* cubic Y$_{3}$Mg (Pm$\bar{3}$m): DFT-LDA calculated band gap 0.00 eV
* scheelite calcium tungstate: DFT (PBEsol) lowest optical-branch frequency at the BZ center (negative for an imaginary mode) 76.63 1/cm, direction-averaged lattice contribution to the thermal conductivity at room temperature 2.252 W/(m·K), phonon thermal conductivity perpendicular to the c-axis at room temperature 2.375 W/(m·K), κ$_{L}$,c(300 K) 2.005 W/(m·K), lattice thermal conductivity (κ$_{xx}$ + κ$_{yy}$ + κ$_{zz}$)/3 at room temperature with one isotope per element 2.257 W/(m·K) [measured: thermal conductivity 4.6 W/(m K) (single crystal)]
* trigonal GaAl$_{2}$N$_{2}$P (P3m1): SevenNet-l3i5 (machine-learned potential) (remark: without LO-TO splitting) highest Γ-point phonon frequency 611 1/cm
* tetragonal In$_{4}$Bi$_{2}$SbSe (I$\bar{4}$2m): DFT (PBEsol) volume per atom 36.0 Å^3/atom
* tetragonal Zr$_{4}$CuZn (P4/mmm), constrained to the Ti$_{4}$CuZn lattice: DFT (PBEsol) (remark: without LO-TO splitting) highest Γ-point phonon frequency 282 1/cm
* monoclinic Ga$_{2}$ScAsS$_{3}$ (Cm): r2SCAN+D3(BJ)-ATM volume per atom 24.1 Å^3/atom
* CdZn2Se2Te (P3m1): DFT (PBEsol) volume per atom 26.1 Å^3/atom
* rhombohedral IGZO (InGaZnO$_{4}$) (R3m), +2% strain along [0001], no Poisson relaxation: HSE06 hybrid DFT calculated min. direct gap 2.873 eV [measured: unstrained InGaZnO4 (R-3m): band gap 3.27 eV (powder, optical gap)]
* orthorhombic SrO$_{3}$ (Aea2): HSE06+BSE lowest direct exciton binding energy 2.420 eV
* Li2CdSnBr6 (R3), +0.75% biaxial strain in the (10-10) plane: r2SCAN meta-GGA volume per atom 27.9 Å^3/atom
* Y2ZrAg3 (P-3m1): N12 DOS within ~0.2 eV of E$_{F}$ 1.254 states/eV per atom
* hexagonal close-packed ruthenium, +3% uniaxial strain parallel to [11$\bar{2}$0]: PET-OMAD-S (machine-learned potential) lowest optical-branch frequency at the BZ center (negative for an imaginary mode) 208.1 1/cm
* cubic ordered NbGe$_{0.25}$Sn$_{0.75}$ (P$\bar{4}$3m): PET-OMat-S (machine-learned potential) (remark: without LO-TO splitting) highest Γ-point phonon frequency 259 1/cm
* Fr3ScF6 (I4/m): BEEF-vdW calculated band gap 5.74 eV
* Ba4Zr3PbO12 (Im-3m), +1.6% uniaxial strain along [111]: SevenNet-l3i5 (machine-learned potential) lowest optical-branch frequency at the BZ center (negative for an imaginary mode) 32.00 1/cm
* hexagonal zinc selenide, -4.5% equibiaxial strain in (10$\bar{1}$0), other strain components zero: r2SCAN+D4 calculated min. direct gap 2.327 eV [measured: unstrained ZnSe (hexagonal, P63mc): band gap 2.79 eV]
* tetragonal RhPt$_{2}$Sn (P4/mmm): MACE-MPA-0 (machine-learned potential) G$_{VRH}$ 67.98 GPa, Young's modulus E in the Hill approximation 182.9 GPa, elastic modulus C$_{11}$ 272.8 GPa, elastic modulus C$_{12}$ 178.7 GPa, elastic modulus C$_{13}$ 155.5 GPa, elastic modulus C$_{33}$ 257.9 GPa
* cubic Ca$_{6}$Sn$_{2}$O (Fm$\bar{3}$m): SG4 (remark: without LO-TO splitting) highest Γ-point phonon frequency 314 1/cm
* hexagonal Zr$_{2}$TaB$_{6}$ (P6/mmm): SevenNet-0 (machine-learned potential) elastic modulus C$_{44}$ 85.43 GPa, Poisson's ratio ν$_{H}$ in the Hill approximation 0.342, polycrystalline longitudinal sound velocity 7.024 km/s, polycrystalline transverse sound velocity 3.446 km/s, θ$_{D}$ from the mean sound velocity 536.7 K
* B3 beryllium selenide, at p = 10 GPa: PET-OMAD-S (machine-learned potential) volume per atom 15.2 Å^3/atom
* tetragonal SrCo$_{2}$Ge$_{2}$ (I4/mmm): r2SCAN meta-GGA E$_{f}$ -0.36 eV/atom
* monoclinic Tl$_{2}$HfCl$_{2}$Br$_{4}$ (C2/m): rev-vdW-DF2 calculated min. direct gap 3.098 eV
* rhombohedral Be$_{3}$MgS$_{2}$Se$_{2}$ (R3m): DFT (PBEsol) elastic modulus C$_{13}$ 36.91 GPa, elastic modulus C$_{33}$ 171.4 GPa, elastic modulus C$_{44}$ 19.41 GPa, Poisson's ratio ν$_{H}$ in the Hill approximation 0.303, polycrystalline longitudinal sound velocity 6.034 km/s, polycrystalline transverse sound velocity 3.206 km/s
* MAX-phase niobium gallium carbide, (11$\bar{2}$0) plane strained biaxially by +1.2%: r2SCAN+D3(BJ)-ATM volume per atom 14.5 Å^3/atom